K2B4O7 (P-1): theory against experiment

### Volume
| source | value | notes |
|---|---|---|
| experiment | 11.92 Å³/atom | diffraction |
| PET-MAD (a learned potential that was trained on r²SCAN), at its own relaxed structure and not DFT's | 11.91 Å³/atom | calculated |
| HSE06 | 12.12 Å³/atom | calculated |
| optB86b-vdW | 11.87 Å³/atom | calculated |
| LDA | 11.31 Å³/atom | calculated |
| r²SCAN | 11.94 Å³/atom | calculated |
| BLYP | 12.82 Å³/atom | calculated |
| revPBE+D3 | 12.18 Å³/atom | calculated |
| GGA-PBE | 12.48 Å³/atom | calculated |
| GGA-PBEsol | 11.97 Å³/atom | calculated |
| vdW-DF2 | 12.43 Å³/atom | calculated |
| vdW-DF-cx | 11.95 Å³/atom | calculated |
| rVV10 | 12 Å³/atom | calculated |
| RPBE | 13.13 Å³/atom | calculated |
| PBE0 | 12.13 Å³/atom | calculated |